DFT results

Within DFT-PBEsol, rock-salt ThC (No. 225) is found to have a formation energy of -0.26 eV/atom. When it is measured, the formation enthalpy is -0.6509 eV/atom (298 K). Within r2SCAN+rVV10, Tl2SnSb2S6 (P-3) is found to have a formation energy of -0.43 eV/atom. Ba9Nb2O8(PO4)4 (P-3m1) was studied in DFT (r2SCAN), where its formation energy equals -3.13 eV/atom. Within r2SCAN+D4, W2O5Cl2 (C2/m) is found to have a formation energy of -2.03 eV/atom. LiBiTi₂O₆ (No. 146) was studied in hybrid DFT (HSE06), where its formation energy equals -2.50 eV/atom. Ca₃Co(CN)₃ (No. 176) was studied in DFT (r2SCAN), where its formation energy equals -0.73 eV/atom. Ba₃NbAs₃Se (No. 62) was studied in r2SCAN+rVV10, where its formation energy equals -1.36 eV/atom. Within r2SCAN+rVV10, Bi2SnSe4 (R3m) is found to have a formation energy of -0.41 eV/atom. K₂GeBr₆ (No. 225) was studied in DFT (r2SCAN), where its formation energy equals -1.21 eV/atom. InS (R-3m) was studied in DFT (r2SCAN), where its formation energy equals -0.60 eV/atom. Experiment gives InS (Pnnm) a formation enthalpy of -33 kcal/mol (298 K). PbTaS2 (P63/mmc) was studied in vdW-DF-cx, where its formation energy equals -0.94 eV/atom. PbCl₂ (No. 164) was studied in r2SCAN+rVV10, where its formation energy equals -1.37 eV/atom. In experiments on PbCl2 (PbCl2 type), the formation enthalpy is -85.9 kcal/mol (298 K). Within DFT (r2SCAN), HfNbCo₃Ga (No. 160) is found to have a formation energy of -0.25 eV/atom. Within DFT-PBEsol, KYPt2As2 (P63/mmc) is found to have a formation energy of -0.85 eV/atom. LaPtH3 (Cmcm) was studied in r2SCAN+rVV10, where its formation energy equals -0.67 eV/atom. Ac(CN₂)Cl (No. 11) was studied in DFT (r2SCAN), where its formation energy equals -1.52 eV/atom. UBC (No. 63) was studied in DFT (r2SCAN), where its formation energy equals -0.52 eV/atom. Within DFT-PBEsol, Li2ZnAl2O5 (P21) is found to have a formation energy of -2.48 eV/atom. Within DFT-PBEsol, LaAl2Si2 (P-3m1) is found to have a formation energy of -0.42 eV/atom. L12 YAl3 (Pm-3m) was studied in DFT-PBE, where its formation energy equals -0.42 eV/atom. As measured, YAl3 (P63/mmc) has a formation enthalpy of -185.6 kJ/mol, or -0.4809 eV/atom (Calvet calorimetry). Tl₄SiS₄ (No. 82) was studied in r2SCAN+rVV10, where its formation energy equals -0.54 eV/atom. Ca₄Ga₃Te (No. 63) was studied in DFT (r2SCAN), where its formation energy equals -0.85 eV/atom. Within DFT (r2SCAN), Ru₂NbAl (No. 225) is found to have a formation energy of -0.75 eV/atom. Ta₂O₃BrCl₃ (No. 8) was studied in r2SCAN+D4, where its formation energy equals -2.27 eV/atom.